Within WC, BaZrO3 in I4/mcm is found to have a calculated band gap of 3.14 eV. Measurements on BaZrO3 (Pm-3m) find a band gap of 4.97 eV (powder, 295 K, diffuse reflectance). Within rMS-RPBEl, P on the C site (site 4 of 6) in C8NbTa4V3 in No. 25 (1 in 16) (remark: doubtful: it includes the strain energy of another functional's geometry) is found to have a substitution energy of 1.93 eV. triiron silicide in No. 225 was studied in GGA-PBEsol, where its density of states within about 0.4 eV of the Fermi level equals 0.922 states/eV per atom, its spin polarisation near the Fermi level equals 19.31 % and its largest spin moment on one atom equals 2.484 μB. In the lab, it shows an ordered moment of 2.4 μB (for Fe). The (110) face of Au4MgTi in No. 123 (7.2 Å film) was studied in HSE, where its calculated band gap equals 0.00 eV. Within r²SCAN, the (10-10) surface of VRu3 in P63/mmc (9.3 Å film) is found to have a density of states within about 0.2 eV of the Fermi level of 1.107 states/eV per atom. Within r²SCAN+SOC, As on the Si site (site 1 of 2) in Co4GeMo4Si3 in No. 5 (1 in 9) (remark: doubtful: it includes the strain energy of another functional's geometry) is found to have a substitution energy of 2.19 eV. Within AM05, the (10-10) face of CsKNa2Te2 in No. 164 (9.3 Å film) is found to have an electron affinity of 1.92 eV. Cs on the K site in Ag2AlF6K in No. 148 (1 in 4) was studied in BEEF-vdW (remark: doubtful: it includes the strain energy of another functional's geometry), where its substitution energy equals 0.39 eV.